Computed values

In2GaAs3 (Imm2, orthorhombic); PBE (remark: doubtful: it includes the strain energy of another functional's geometry); E_f: -0.25 eV atom⁻¹
Sb6Te5Se (P3m1); LDA; E_f: -0.12 eV atom⁻¹
Nb2SeS3Br4 (Cm), sheet, 2 layers; HSE06@PBE; electron affinity: 3.66 eV
OsPtO4 (Cmmm, orthorhombic), (010) surface, 6.4 Å thick film; PBE; γ_surf: 0.62 J/m^2
HfZrNbN3 (P3m1), (11-20) surface, 9.6 Å film; MACE-MPA-0 (machine-learned potential); γ_surf: 2.15 J/m^2
LaB12 (Fm-3m, cubic), (001) surface, 7.6 Å thick film; PBE+rVV10L; computed energy gap: 0.00 eV
Sc2O3 (R-3c, rhombohedral), (0001) surface, 4.8 Å thick film; PBE; computed energy gap: 2.38 eV; vs experiment: bulk Sc2O3 (cubic, Ia-3): band gap = 6.0 eV
columbite-type SnO2, (100) surface, 4.7 Å thick film; PBE (remark: doubtful: it includes the strain energy of another functional's geometry); γ_surf: 1.64 J/m^2
delafossite CuInO2 (R-3m, rhombohedral), (10-10) surface, 4.8 Å thick film; PBEsol; average nearest-neighbour interatomic distance: 1.866 Å; vertical distance between the film's topmost and bottommost nuclei: 4.320 Å; shortest nearest-neighbor distance: 1.708 Å
CuAlH4 (Cmmm, orthorhombic), (100) surface, 5.9 Å thick film; PBE; γ_surf: 0.74 J/m^2
beta-Ge3N4 (P6_3/m, hexagonal), (0001) surface, 6.2 Å thick film; PW91 (remark: doubtful: it includes the strain energy of another functional's geometry); γ_surf: 1.83 J/m^2
NbWGe2Si2 (Cm), (010) surface, 4.9 Å film; r²SCAN+rVV10; electronic density of states near the Fermi level (within about 0.2 eV): 0.486 states/eV per atom
chalcopyrite CuInSe2 (I-42d, tetragonal), (110) surface, 8.3 Å thick film; PBE+D3(BJ) (remark: doubtful: it includes the strain energy of another functional's geometry); γ_surf: 0.62 J/m^2
IrPd2NiGe2 (P4/nmm); PBEsol; electronic density of states near the Fermi level (within about 0.4 eV): 0.425 states/eV per atom; Voigt–Reuss–Hill shear modulus: 41.73 GPa; E_Hill: 116.6 GPa; single-crystal elastic constant C11: 232.0 GPa; single-crystal elastic constant C12: 165.6 GPa; single-crystal elastic constant C13: 151.8 GPa
ordered Si0.5Ge0.5 (P1, triclinic), boron atom occupying a silicon lattice site (site 3 of 6), 1 out of 12; PBEsol (remark: doubtful: it includes the strain energy of another functional's geometry); energy of substitution: 0.85 eV
TiZrCN (P4/mmm, tetragonal), (110) surface, 4.5 Å thick film; r2SCAN; γ_surf: 1.47 J/m^2
SnMoS4 (P-6m2), Ta substituting for Mo, 1 in 4; PBE+D3(BJ); energy of substitution: -1.14 eV
LaRh3B (Pm-3m, cubic); r2SCAN; a: 4.258 Å; vs experiment: a = 4.256 Å (diffraction)
NiPt (P-6m2, hexagonal), (11-20) surface, 5.4 Å thick film; MEAM (force field); γ_surf: 2.04 J/m^2
ordered In0.6Ga0.2Al0.2P0.2As0.8 (Cm, monoclinic); r2SCAN; harmonic mean of the directional hole effective masses: 0.127 mₑ; E_mix (ref. Ga4AlPAs4 and In4AlPAs4, both Imm2): 6.559 meV/atom
Hf4CN3 (R-3m, rhombohedral), neutral vacancy on the nitrogen sublattice (site 1 of 2), 32-site supercell; SCAN; electronic density of states near the Fermi level (within about 0.4 eV): 0.243 states/eV per atom
BaPbH6 (R-3m, rhombohedral), (11-20) surface, 3.6 Å thick film; PBEsol; electron affinity: 3.57 eV
wurtzite GaAs, (11-20) surface, 6.0 Å thick film; vdW-DF-C09; IP: 5.30 eV; vs experiment: GaAs (F-43m): ionisation energy = 5.56 eV
ordered W0.5Mo0.5S1.5Se0.5 (Pm, monoclinic), free-standing 2D crystal, 2-layer-thick film; PBE+D3(BJ); harmonic mean of the directional hole effective masses: 1.126 mₑ
ordered CdS0.5Se0.5 (R-3m, rhombohedral), bromine atom occupying a selenium lattice site, 14.3% Br doping; PBE; electronic density of states near the Fermi level (within about 0.4 eV): 0.076 states/eV per atom
LiZnSb (F-43m, cubic); LDA; computed width of the largest electronic gap close to E_F: 0.600 eV; computed HOMO-LUMO energy gap ΔE_HL: 0.600 eV
Ta3Nb3P2N4 (P1); LDA; E_mix (ref. TaNbP2 and TaNbN2, both C2): 312.9 meV/atom
ordered InSe0.5S0.5 (P6_3mc, hexagonal); PET-MAD-S 1.6+D3(BJ) (machine-learned potential); atomic volume: 27.8 Å3/atom
Li2TaNbO6 (R3); PBE; atomic volume: 11.5 Å3/atom
Mg5ZnO6 (Amm2, orthorhombic), neutral vacancy on the zinc sublattice, 48-site supercell; PBEsol (remark: doubtful: the moment doesn't fit the electron count, so bands are partly filled on this k-mesh); computed width of the largest electronic gap close to E_F: 2.649 eV; computed HOMO-LUMO energy gap ΔE_HL: 0.000 eV
TaRuCoAl (P4mm, tetragonal), (110) surface, 8.8 Å thick film; MACE-MPA-0 (machine-learned potential); γ_surf: 1.99 J/m^2
Ti3MnO8 (P6_3mc, hexagonal), neutral manganese on the titanium site, 24-site supercell; mBJ; net spin magnetisation per cell: 9 μ_B; largest local magnetic moment (spin contribution): 2.680 μ_B